defect stannite Ga2ZnSe4 by DD-RSH-CAM with spin-orbit coupling => computed energy gap 2.37 eV; vs experiment: band gap 2.44 eV (defective stannite, single crystal, 0 K, temperature-dependent optical absorption)
Pt2NiZnO6 (Cmmm) by r2SCAN => net magnetic moment μ 0.00 μB per atom
MgMnTi2O6 (R3) by r2SCAN => net magnetic moment μ 0.00 μB per atom
Zn6VO16P3 (P1) by a hybrid's calculation of manganese's light (HSE06 ΔSCF on r²SCAN+U's structure, scaled to measurement) => photon energy of Mn(II) emission 2.256 eV
Sr9Ge5 (P63/m) by r2SCAN => net magnetic moment μ 0.00 μB per atom
NiU2C3 (Pnma), (102) slab by r2SCAN => specific surface energy 1.79 J/m^2
SrGe7N10 (Pc) by an optimally tuned hybrid (PBE-based) => optimally tuned short-range exact-exchange fraction 22.4 %, position variance ⟨r²⟩ − ⟨r⟩² of the tuning Wannier function 1.52 Å²
Ir3Hf2Sc (P4/mmm) by r2SCAN => compression modulus 194 GPa